First-principles data

orthorhombic Pb4CdS5(010) surface (Immm), t_film = 11.7 Å; vdW-DF3-opt1; electron affinity: 3.43 eV
rhombohedral In4P3Sb(11-20) surface (R3m), t_film = 8.5 Å; SCAN+rVV10; electron affinity: 3.94 eV
YAP (yttrium orthoaluminate), (001)-oriented surface, t_film = 5.2 Å; PBEsol; electron affinity: 2.07 eV
orthorhombic Cd5S3SeTe(010) surface (Imm2), t_film = 4.3 Å; BEEF-vdW; electron affinity: 4.00 eV
BaAgBi (P4/nmm), (100) surface, 5.0 Å film; LDA; electron affinity: 2.48 eV
tetragonal YBiV2O8(100) surface (I-4m2), t_film = 10.8 Å; HSE12+SOC; electron affinity: 4.05 eV
orthorhombic Ag3AsS4 (silver thioarsenate) (Pmn2_1), (100)-oriented surface, t_film = 11.6 Å; r2SCAN+D3(BJ)-ATM; electron affinity: 4.49 eV
ScBi3O6 (P21/c), (010) surface, 6.2 Å film; r2SCAN; electron affinity: 3.09 eV
orthorhombic Mo2SSe3 (Pmc2_1), 2D slab, 2L; r2SCAN+D3(BJ) (remark: doubtful); electron affinity: 4.53 eV
Sb4Se3Te3, neutral Te vacancy (site 1 of 3) in a sheet, supercell of 20 atoms; r2SCAN+D4 (remark: doubtful); electron affinity: 4.56 eV
Bi5SbS3Te6, sheet; PBEsol (remark: doubtful); electron affinity: 4.49 eV
trigonal CeTi2O6(10-11) surface (P-31m), t_film = 13.0 Å; PBEsol; electron affinity: 5.41 eV
monoclinic EuSnF7(001) surface (P2_1), t_film = 8.1 Å; r2SCAN; electron affinity: 8.64 eV
orthorhombic Sr3Cu2O5(010) surface (Immm), t_film = 7.8 Å; GAM; electron affinity: 3.68 eV
rhombohedral GaP (gallium phosphide) (R-3m), (0001)-oriented surface, t_film = 6.4 Å; HSE06; electron affinity: 2.60 eV; vs measured: GaP (F-43m): electron affinity 3.8 eV
InGa2Te3 (Cm), sheet, 1 layer; r2SCAN+D3(BJ); electron affinity: 3.50 eV
monoclinic Cu2CdSiSe3Te(010) surface (Cm), t_film = 12.3 Å; HSE06; electron affinity: 3.95 eV
tetragonal La2Pd2O5(101) surface (P4_2/m), t_film = 8.5 Å; WC; electron affinity: 3.81 eV
PdN2O6, neutral O vacancy (site 1 of 3) in a sheet, 36-atom cell; r2SCAN (remark: doubtful); electron affinity: 5.35 eV
Ca2MnI6, Te-on-I substitution in a sheet, 1/24 substitution; r2SCAN; electron affinity: 5.45 eV
rhombohedral InAl4As4Sb(11-20) surface (R3m), t_film = 8.3 Å; r2SCAN; electron affinity: 4.03 eV
orthorhombic Ta3O7F(010) surface (Cmmm), t_film = 16.0 Å; PBEsol; electron affinity: 3.31 eV
monoclinic Si3Ge2Sn(010) surface (Cm), H-capped slab of thickness 8.0 Å; PBEsol; electron affinity: 3.53 eV
rhombohedral PbSnSe2(11-20) surface (R-3m), t_film = 8.5 Å; optB88-vdW; electron affinity: 3.78 eV
ScBi2SbSe6 (Cm), sheet, 2 layers; r2SCAN (remark: doubtful); electron affinity: 5.19 eV
Y2S2Se (Immm), (010) surface, 10.7 Å film; MVS; electron affinity: 3.51 eV
SnGeBi4Te8, 2D slab; HSE06; electron affinity: 4.22 eV
rhombohedral KBiSTe(11-20) surface (R3m), t_film = 6.4 Å; SG4; electron affinity: 3.13 eV
monoclinic RbKSe5(010) surface (Cm), t_film = 21.0 Å; LDA (remark: doubtful: the cells may differ in a second way, such as a distortion that only some of them made, so their differences needn't come from the stated change); electron affinity: 3.60 eV
rhombohedral InAl4P3Sb2(11-20) surface (R3m), t_film = 6.2 Å; HSE06; electron affinity: 4.75 eV
alpha-osmium tetraphosphide(010) surface (P2_1/c), t_film = 9.3 Å; HISS; electron affinity: 4.92 eV
monoclinic ZrICl (C2/m), 2D slab, 2L; rVV10; electron affinity: 3.66 eV